{"compound": "trigonal AgScSe2", "space_group": "P3m1", "system": "cell parameters taken from AgAlSe2", "method": "LDA", "calculated direct band gap [eV]": 0.585}
{"compound": "Li2TlAsS4", "space_group": "I-42m", "system": "+1.5% biaxial strain in the (100) plane, other dimensions held", "method": "DD-r2SCANH", "calculated direct band gap [eV]": 3.051, "median optical transition energy [eV]": 7.206}
{"compound": "triclinic C4H4O2", "space_group": "P-1", "system": "under 2 GPa pressure", "method": "HSE06+D3", "calculated direct band gap [eV]": 5.295}
{"compound": "hexagonal MgCdZnSe3", "space_group": "P63mc", "system": "under 3 GPa pressure", "method": "GW (G0W0 from HSE06)", "calculated direct band gap [eV]": 2.756, "median optical transition energy [eV]": 7.326}
{"compound": "tetragonal W3MoO12", "space_group": "I4mm", "system": "+2.4% axial strain in the [100] direction", "method": "GW (G0W0 from r2SCAN)", "calculated direct band gap [eV]": 1.012, "median optical transition energy [eV]": 5.005}
{"compound": "Mg2Sn2SiO8", "space_group": "C2/m", "method": "PBEsol+D3(BJ)", "calculated direct band gap [eV]": 2.345}
{"compound": "tetragonal Li2SrGeSe4", "space_group": "I-42m", "method": "r²SCAN", "calculated direct band gap [eV]": 1.683}
{"compound": "WSSe", "space_group": "P3m1", "system": "+1.5% biaxial strain in the (0001) plane, other dimensions held", "method": "HSE06+D3", "calculated direct band gap [eV]": 0.962, "orientationally averaged effective hole mass (harmonic average) [m_0]": 0.764, "strain energy [meV per atom]": 7.196, "direction-averaged in-plane stress σ_ip (positive for tension) [GPa]": 4.059, "experiment": "WSSe (alloy, P63/mmc): optical gap = 1.77 eV (1 layer, micro-photoluminescence peak)"}